{"compound": "delta′-NbN", "expt.": "volume 10.55 Å³/atom (diffraction)", "method": "PET-MAD-S 1.6 (machine-learned potential)", "volume [Å³/atom]": 10.7}
{"compound": "fcc Ir", "space_group": "Fm-3m", "expt.": "volume 14.15 Å³/atom (diffraction)", "method": "PET-MAD-S 1.6 (machine-learned potential)", "volume [Å³/atom]": 14.3}
{"compound": "Sr2VNbO6", "space_group": "P4/mmm", "method": "LAK", "magnetic moment [μB/atom]": 0.20}
{"compound": "Pb2HfZrO6", "space_group": "I4/m", "method": "r²SCAN", "remark": "doubtful: it includes the strain energy of another functional's geometry", "formation energy [eV/atom]": -2.72}
{"compound": "TiC", "space_group": "P63/mmc", "system": "at 10 GPa", "expt.": "TiC (face-centred cubic, Fm-3m) at ambient pressure: density 4.93 g/cm³ (298 K)", "method": "r²SCAN", "lattice constant a [Å]": 3.106, "lattice constant c [Å]": 4.674, "density [g/cm³]": 5.094, "mean distance to the nearest neighbour [Å]": 2.140, "mean distance from the Ti site to its 6 nearest neighbours [Å]": 2.140}
{"compound": "ReSSe", "space_group": "P63mc", "method": "r2SCAN+rVV10", "remark": "doubtful: it relaxed to a cell whose proportions differ from the given one's by over 8%", "volume [Å³/atom]": 19.6}
{"compound": "HfN", "space_group": "P63/mmc", "system": "-0.5% biaxial strain in the (0001) plane", "method": "GGA-PBEsol", "remark": "doubtful", "mean Fermi velocity [10⁵ m/s]": 4.955}
{"compound": "TiNbAlC", "space_group": "P-6m2", "system": "P-6m2 order with 33% unlike pairs", "method": "GGA-PBEsol", "calculated band gap [eV]": 0.00}
{"compound": "La2ScAlO6", "space_group": "I4/m", "system": "+1% biaxial strain in the (001) plane", "method": "r²SCAN", "calculated band gap [eV]": 4.10}
{"compound": "VSiC2", "space_group": "P63mc", "method": "r²SCAN", "density of states within about 0.2 eV of the Fermi level [states/eV per atom]": 0.460}
{"compound": "Sn3Si4Ge7", "space_group": "R3m", "system": "R3m order with 14% unlike pairs", "method": "MACE-MPA-0 (machine-learned potential)", "formation energy [eV/atom]": 0.07}
{"compound": "Cd2SeSO8", "space_group": "Amm2", "system": "-0.8% biaxial strain in the (001) plane", "method": "GGA-PBE", "longest distance from Se to its first shell of neighbours [Å]": 1.695, "strain normal to the (001) plane [%]": 0.815}
{"compound": "Ga5AlAs5Sb", "space_group": "P3m1", "method": "GGA-PBEsol", "formation energy [eV/atom]": -0.27}
{"compound": "Co3SeSn2Te", "space_group": "R3m", "method": "GGA-PBEsol", "lattice constant a [Å]": 5.392, "lattice constant c [Å]": 14.12, "density [g/cm³]": 8.701, "mean distance to the nearest neighbour [Å]": 2.418, "shortest distance from Te to its first shell of neighbours [Å]": 2.412, "longest distance from Te to its first shell of neighbours [Å]": 2.412}
{"compound": "ordered GaP0.25As0.75", "space_group": "Amm2", "system": "on the lattice of Al4PAs3", "method": "GGA-PBEsol", "bulk modulus [GPa]": 70}
{"compound": "FePd6Au", "space_group": "P4/mmm", "system": "+1.5% biaxial strain in the (110) plane", "method": "GGA-PBEsol", "magnetic moment [μB/atom]": 0.58}
{"compound": "SiC", "space_group": "P-6m2", "system": "+3.6% biaxial strain in the (0001) plane", "expt.": "unstrained SiC (6H, P63mc): hole mass 1 m_e (single overall value)", "method": "rev-vdW-DF2", "remark": "doubtful", "hole mass (harmonic mean over directions) [m_e]": 0.714}
{"compound": "tridymite-type AlPO4", "space_group": "P63mc", "system": "+1.2% biaxial strain in the (0001) plane", "method": "PBE+D4", "calculated smallest direct gap [eV]": 5.464}
{"compound": "TiTa2NbC4", "space_group": "C2/m", "system": "+2% uniaxial strain along [100]", "method": "PET-MAD-S 1.6 (machine-learned potential)", "energy relative to the unstrained cell [meV/atom]": 4.428, "uniaxial stress, positive in tension [GPa]": 6.573}
{"compound": "Pb2ZrTiO6", "space_group": "Amm2", "method": "SevenNet-l3i5 (machine-learned potential)", "remark": "without LO-TO splitting", "highest zone-center phonon [cm-1]": 776}
{"compound": "LiSr3IrO6", "space_group": "R-3c", "system": "+1% biaxial strain in the (0001) plane", "method": "GGA-PBE", "magnetic moment [μB/atom]": 0.18}
{"compound": "h-BN", "space_group": "P63/mmc", "system": "-1.5% uniaxial strain along [1-100]", "method": "GFN1-xTB (tight binding)", "energy relative to the unstrained cell [meV/atom]": 5.082, "uniaxial stress, positive in tension [GPa]": -11.87}
{"compound": "rutile-type ZrO2", "space_group": "P42/mnm", "expt.": "ZrO2 (P21/c): band gap 5.5 eV", "method": "HSE06@PBE", "calculated band gap [eV]": 5.52}
{"compound": "Li2AgIn", "space_group": "Fm-3m", "method": "LDA", "remark": "without LO-TO splitting", "highest zone-center phonon [cm-1]": 414}